Calculated properties

GFN1-xTB (tight binding) run on cubic aluminum phosphide, (111) biaxial strain, ε = +1.6% finished: volume per atom = 22 Å³ per atom
rev-vdW-DF2 run on 1T-TiSe2 (P-3m1), at 1.5 GPa finished: volume per atom = 21 Å³ per atom; vs measured: TiSe2 (P-3m1) at ambient pressure: volume 21.60 Å³/atom (diffraction)
MACE-MPA-0 (machine-learned potential) run on Zn₂SiGeN₄ (Pc, No. 7), (001) biaxial strain, ε = -1% finished: volume per atom = 11 Å³ per atom
LDA run on A15 Mo₃Ga (Pm3̄n, No. 223) finished: volume per atom = 15 Å³ per atom; vs measured: volume 15.05 Å³/atom (2 K, diffraction)
GGA-PBE run on Au₆InSn (P4/mmm, No. 123) (remark: doubtful) finished: volume per atom = 19 Å³ per atom
PW91 run on delta-hafnium nitride finished: volume per atom = 12 Å³ per atom; vs measured: volume 11.53 Å³/atom (diffraction)
LAK run on LaPd₅ (P6/mmm, No. 191) finished: volume per atom = 20 Å³ per atom; vs measured: volume 17.97 Å³/atom (diffraction)
r²SCAN run on Nb2CSi (Pmmn) finished: volume per atom = 14 Å³ per atom
rVV10 run on Ga4S3Te3 (C2/m) finished: volume per atom = 25 Å³ per atom
r²SCAN run on In₂S₃ (indium sulfide) (R3̄, No. 148) finished: volume per atom = 23 Å³ per atom; vs measured: In2S3 (R-3c): volume 21.83 Å³/atom (diffraction)
rev-vdW-DF2 run on HfZrC₂ (R3̄m, No. 166) finished: volume per atom = 13 Å³ per atom
PET-OMAD-S (machine-learned potential) run on LaMg₃Si₂ (P6/mmm, No. 191) finished: volume per atom = 21 Å³ per atom